## InAlN2 (P-6m2)
PET-OMAD-S+D3(BJ) (machine-learned potential) results
volume per atom: 12.3 A^3/atom

## Al₃PAsSb (No. 156), at a pressure of 6 GPa
DFT-PBE results
volume per atom: 22.8 A^3/atom

## SnF₂ (stannous fluoride) (No. 225), keeping the PbF₂ lattice
TASK results
theoretical electronic band gap: 4.72 eV

## Mn₂AlAs₃ (No. 187), at a pressure of 9 GPa
DFT-PBEsol results
volume per atom: 14.4 A^3/atom

## Ni3Fe (R-3m)
DFT-PBEsol results
near-Fermi-level density of states (DOS, window half-width ≈ 0.2 eV): 1.207 states/eV per atom
average Fermi velocity: 2.713 10⁵ m/s
spin polarization ratio near the Fermi energy: -65.10 %
largest on-site spin moment: 2.434 μ_B
measured: Ni3Fe (Pm-3m): ordered moment 2.97 μB (for Fe, neutron diffraction)

## 2H-tungsten diselenide, +3% shear deformation between [11̄00] and [0001]
DFT (LDA) results
remark: doubtful
CBM effective mass: 0.44 m0

## hexagonal gadolinium oxide (No. 164), under uniaxial strain of -3% in the [112̄0] direction
DFT-PBEsol results
volume per atom: 13.9 A^3/atom
measured: unstrained Gd2O3 (Ia-3): volume 15.70 Å³/atom (diffraction)

## Pb3ZrTi2O9 (Pm)
DFT-PBEsol results
formation enthalpy: -2.42 eV atom⁻¹